First-principles data

* Mo4N3 [I4/mmm]: SevenNet-0 (machine-learned potential) lowest optical-branch frequency at the BZ center (negative for an imaginary mode) -142.4 cm^-1
* HgBr (mercurous bromide) [P6_3mc]: r2SCAN+D3(BJ) (remark: doubtful) near-Fermi-level density of states (DOS, window half-width ≈ 0.2 eV) 0.457 states/eV per atom, ⟨v_F⟩ 3.524 10⁵ m/s
* CoNiAl2 [P2/m], (010)-plane biaxial strain: +1.5%: PBEsol near-Fermi-level density of states (DOS, window half-width ≈ 0.2 eV) 0.716 states/eV per atom, ⟨v_F⟩ 3.317 10⁵ m/s, spin polarisation in the vicinity of the Fermi level -37.86 %, largest single-site spin moment (m_max) 0.723 μB, strain energy per atom 4.695 meV atom⁻¹, average in-plane stress (σ_xx + σ_yy)/2 (tensile > 0) 4.149 GPa
* AuI [P42/ncm], +4.5% biaxial strain in the (001) plane: PBE+D3(BJ) strain energy per atom 6.682 meV atom⁻¹, average in-plane stress (σ_xx + σ_yy)/2 (tensile > 0) 0.644 GPa
* GeHf5N8 [I-4], -1% biaxial strain in the (001) plane: PBE calculated bandgap 1.75 eV
* Ba2Hf2N3F3 [P-4m2]: PBE formation energy from the elements -2.29 eV per atom
* AlN (aluminum nitride): WC volume per atom 10.5 A^3/atom [expt.: volume 10.43 Å³/atom (diffraction)]
* ordered W0.75Mo0.25Se1.5Te0.5 [Pmm2], +1.8% shear deformation between [010] and [001]: optB88-vdW directionally averaged hole effective mass (harmonic mean) 1.001 m0
* CaAl2Si2 [P-3m1]: PBEsol lattice constant a 4.131 Å, lattice constant c 6.982 Å, D_calc 2.417 g/cm^3, mean nearest-neighbour (NN) spacing 2.602 Å [expt.: a = 4.13, c = 7.145 Å (diffraction)]
* Mn4CoC2P [I4/mcm]: PBE lattice constant a 5.528 Å, lattice constant c 9.482 Å
* LaNi2GaSi [I4mm]: PBE near-Fermi-level density of states (DOS, window half-width ≈ 0.2 eV) 0.933 states/eV per atom
* SiO2 (silica) [C2/c]: HSE06@PBE calculated direct band gap 7.403 eV [expt.: SiO2 (P42/mnm): optical gap 8.75 eV (single crystal, 290 K, optical absorption threshold)]
* Tl5Te3 [I4/mcm], -2% biaxial strain in the (100) plane: PBEsol lattice constant c 12.45 Å, D_calc 9.740 g/cm^3, mean nearest-neighbour (NN) spacing 3.133 Å, shortest bond length from Tl to its first coordination sphere 3.113 Å, distance from thallium to the furthest atom in its first coordination sphere 3.986 Å, lattice strain perpendicular to the (100) planes 1.699 % [expt.: unstrained Tl5Te3 (Cr5B3 type, I4/mcm): density 9.29 g/cm³ (X-ray density, X-ray diffraction); unstrained Tl5Te3 (tetragonal, I4/mcm): a = 8.929, c = 12.607 Å (298 K)]
* BiVBr6, sheet, uniaxial strain of +2% parallel to the shortest primitive vector: WC largest single-site spin moment (m_max) 1.857 μB
* Co4InGe [P-6m2]: PBE volume per atom 12.9 A^3/atom
* ordered Ta2.5Nb0.5Sb [P-4m2], (001)-plane biaxial strain: -2%: r2SCAN lattice strain perpendicular to the (001) planes 1.210 %
* HfTi3O8 [Cm], -1% biaxial strain in the (100) plane: PW91 (remark: doubtful) electron band mass 2.18 m0
* CrPdOSe [Pm]: WC net magnetization 0.00 μB per atom
* LiPdGa2 [Fm-3m], pressure: 5 GPa: SCAN volume per atom 13.4 A^3/atom [expt.: LiPdGa2 (Fm-3m) at ambient pressure: volume 13.87 Å³/atom (diffraction)]
* beta-silicon nitride, P63 before optimization: PBE (remark: without LO-TO splitting) highest Γ-point phonon frequency 1029 cm^-1 [expt.: highest zone-centre phonon 1045 cm⁻¹ (beta, ceramic, 300 K, micro-Raman)]
* Ti3Mn3Sn2 [P-6m2]: PBE (remark: doubtful) lattice constant a 5.820 Å, lattice constant c 4.496 Å, D_calc 6.872 g/cm^3, mean nearest-neighbour (NN) spacing 2.779 Å, shortest bond length from Ti to its first coordination sphere 2.749 Å, distance from titanium to the furthest atom in its first coordination sphere 3.071 Å
* ordered Hf0.5Zr0.25Ti0.25N [Cmmm], pressure: 4 GPa: PBEsol lattice constant a 6.251 Å, b lattice parameter 8.844 Å, lattice constant c 3.133 Å, D_calc 10.59 g/cm^3, mean nearest-neighbour (NN) spacing 2.186 Å, shortest bond length from N to its first coordination sphere 2.159 Å
* LaIn3 [Pm-3m]: rSCAN near-Fermi-level density of states (DOS, window half-width ≈ 0.2 eV) 0.501 states/eV per atom
* NiCoO2 [R-3m], using the PtCoO2 cell parameters: PBE mean nearest-neighbour (NN) spacing 1.945 Å, average distance from the Ni site to its 2 nearest neighbors 1.944 Å